Simulation summary

## MgCd2As2 (space group P42/nmc)
r2SCAN+rVV10 results
cell volume per atom: 24.7 Å^3/atom

## YTiO3 (space group #9)
r2SCAN+U results
cell volume per atom: 12.8 Å^3/atom
measured: YTiO3 (Pnma): volume 11.55 Å³/atom (293 K, diffraction)

## CsRhTe2 (space group #166)
r2SCAN+rVV10 results
cell volume per atom: 30.5 Å^3/atom

## AgScTe2 (space group P-421m)
HSE06 results
cell volume per atom: 26.8 Å^3/atom

## Sc3SnN (space group #221)
r2SCAN results
cell volume per atom: 17.6 Å^3/atom

## CdGeTe2 (space group #156)
r2SCAN+rVV10 results
cell volume per atom: 30.8 Å^3/atom

## B3AsSe2 (space group #160)
r2SCAN+rVV10 results
cell volume per atom: 15.4 Å^3/atom

## Cs4AgNi2AuO8 (space group #8)
r2SCAN+U results
cell volume per atom: 23.2 Å^3/atom

## Ti2P4O13S (space group #1)
r2SCAN+rVV10 results
cell volume per atom: 13.4 Å^3/atom

## HoScRu2B4 (space group #31)
r2SCAN results
cell volume per atom: 11.8 Å^3/atom

## takedaite (Ca3(BO3)2)
r2SCAN results
cell volume per atom: 11.5 Å^3/atom
measured: volume 11.60 Å³/atom (diffraction)

## NiMnPt2O6 (space group Cmmm)
r2SCAN+U results
cell volume per atom: 10.9 Å^3/atom

## Be2GeO4 (space group #122)
r2SCAN results
cell volume per atom: 8.7 Å^3/atom

## cubic NiS2
r2SCAN results
cell volume per atom: 15.4 Å^3/atom
measured: volume 15.24 Å³/atom (135 K, diffraction)

## MgSnN2 (space group #115)
r2SCAN+rVV10 results
cell volume per atom: 13.8 Å^3/atom

## YSiS (space group #156)
PBEsol results
cell volume per atom: 20.3 Å^3/atom

## MgAl2SiN4 (space group I-42m)
r2SCAN+rVV10 results
cell volume per atom: 10.4 Å^3/atom

## Zn3GaSbTe3 (space group #25)
r2SCAN+rVV10 results
cell volume per atom: 28.3 Å^3/atom

## Ba4Cu3Si20 (space group Pm-3n)
r2SCAN results
cell volume per atom: 20.5 Å^3/atom

## TiW3 (space group R-3m)
r2SCAN results
cell volume per atom: 15.9 Å^3/atom

## ZnSc8Hf3Ti4N16 (space group #160)
r2SCAN results
cell volume per atom: 10.8 Å^3/atom

## Li5Be12Al12 (space group #217)
r2SCAN results
cell volume per atom: 12.5 Å^3/atom

## PdAu3Be3 (space group #161)
PBEsol results
cell volume per atom: 13.2 Å^3/atom

## PtSbTe3 (space group R-3m)
r2SCAN+D4 results
cell volume per atom: 27.5 Å^3/atom

## Cs4Zn2PbSn (space group #59)
HSE06 results
cell volume per atom: 45.7 Å^3/atom

## LiCa2AlC2 (space group #72)
r2SCAN results
cell volume per atom: 13.8 Å^3/atom

## Li2Sc2MgTi2B12 (space group #160)
r2SCAN results
cell volume per atom: 9.9 Å^3/atom

## AlGeSi2Te (space group #166)
r2SCAN+rVV10 results
cell volume per atom: 24.6 Å^3/atom

## Sc3SiB5 (space group P-3m1)
r2SCAN+rVV10 results
cell volume per atom: 11.3 Å^3/atom

## BaNi3P7 (space group #160), NM calculation
r2SCAN results
cell volume per atom: 19.0 Å^3/atom

## BF3 (space group #176)
rev-vdW-DF2 results
cell volume per atom: 13.7 Å^3/atom
measured: BF3 (P-1): volume 14.54 Å³/atom (diffraction)

## Ca2Sc2Hf5Ni6Sn5Bi2Te2 (space group #119)
r2SCAN results
cell volume per atom: 21.7 Å^3/atom